First-principles data

wurtzite GaP / PBE (remark: without LO-TO splitting) / ω_max(Γ) 355 1/cm [lab value: GaP (zinc blende, F-43m): highest zone-centre phonon 367.3 cm⁻¹ (300 K, Raman scattering)]
β-Ga2O3, under biaxial strain of +1.5% in the (010) plane / PBEsol / d_max from Ga to its first coordination shell 2.085 angstrom / perpendicular strain ε⊥ along the (010) normal -0.844 %
VS2, two-dimensional structure, in the unit cell of WS2 / PBE / net magnetic moment μ 0.32 μ_B/atom
ordered In0.5Ga0.5Te [#186] / PBE+D3(BJ) / atomic volume 32.8 Å³ per atom
ZrSiC2 [#156], 12% unlike-species pairs, P3m1 ordering / PBE (remark: doubtful: it includes the strain energy of another functional's geometry) / ΔHf -0.10 eV/atom
ordered Si0.5Ge0.5O2 [#1], at 2 GPa / PBE0@PBE / calculated Eg^dir 7.229 eV
VS [#187] / r2SCAN / theoretical density 5.241 g cm⁻³ / nearest-neighbor distance averaged over all atoms 2.378 angstrom / unit-cell parameter a 3.143 angstrom / c lattice constant 3.074 angstrom / average V-site bond length (6 nearest neighbors) 2.378 angstrom [lab value: VS (hexagonal, P63/mmc): density 4.89 g/cm³ (theoretical density)]
BaSr2Nb3O9 [P4/mmm], +1.6% biaxial strain in the (110) plane / r2SCAN / electronic density of states near the Fermi level (within about 0.4 eV) 0.249 states/eV per atom / average in-plane stress (tensile positive) 4.859 GPa
LaPdGa3 [I-4m2] / PBEsol / electronic density of states near the Fermi level (within about 0.2 eV) 0.406 states/eV per atom
CoAuGa3 [#156] / LDA / atomic volume 14.8 Å³ per atom
HfGe3O8 [#71] / PBE / ΔHf -2.03 eV/atom
calcite-type GaBO3, -1% [1-100] uniaxial strain / PBEsol / mean lateral strain ε_lat 0.320 %